With PBEsol, we obtain for ordered NbSe₀.₅S₀.₅ (space group Pmm2, #25) (Pmm2 order with 50% unlike pairs) an average DOS within approximately ±0.4 eV of the Fermi level of 0.593 states/eV per atom and a ΔE relative to the Pmm2 ordered structure (25% unlike pairs) of -27.74 meV atom⁻¹.
With r²SCAN, we obtain for Ca₂SeF₂ (space group P3̄m1, #164) (on the lattice of Ca2SF2) a calculated minimum direct band gap of 3.363 eV.
Calculations on Sc2MnCo3 (space group Cmmm) with PBEsol yield a ΔEf of -0.20 eV/atom.
With PET-OMat-S (machine-learned potential), we obtain for Na₂Li₂TiS₂O₂ (space group C2/m, #12) (at 16 GPa) an atomic volume of 11.6 Å^3/atom.
Calculations on Fe₂Pt₇ (space group Fmmm, #69) with r²SCAN (remark: without LO-TO splitting) yield a highest phonon wavenumber at q = 0 (without LO–TO splitting) of 223 cm^-1.
When TeO2 (alpha-TeO2 (paratellurite), P41212) is measured, the smallest direct gap is 3.79 eV (powder, diffuse reflectance spectroscopy). With HSE06+D3(BJ), we obtain for tellurium dioxide (space group P4₂/mbc, #135) a calculated minimum direct band gap of 4.791 eV and an optical transition energy (median) of 7.796 eV.
With r²SCAN, we obtain for IrPt (space group Pm3̄m, #221) a ΔEf of 0.42 eV/atom.
As measured, KTaO3 (Pm-3m) has a band gap of 3.6 eV (n-type). With HSEsol, we obtain for KTaO3 (space group Pm-3m) (+1% biaxial strain in the (110) plane, other dimensions held) a calculated band-gap energy of 3.33 eV.
With v2-sregTM, we obtain for Ba₄TiRuO₈ (space group Cmmm, #65) (-1.5% uniaxial strain along [010], other dimensions held) a magnetic moment of 0.14 μB/atom.
With r2SCAN+rVV10, we obtain for PdCu (space group Pmmn, #59) (on the lattice of PdAg) a mean Fermi velocity ⟨vF⟩ of 4.194 10⁵ m/s.
With rVV10, we obtain for Sn₂SiPTe₂ (space group P4̄m2, #115) (on the lattice of Ti2SiPTe2) an average DOS within approximately ±0.2 eV of the Fermi level of 0.454 states/eV per atom.
Calculations on Pd₂B (space group Pnnm, #58) (-2.4% uniaxial strain along [010]) with AM05 yield a calculated band-gap energy of 0.00 eV.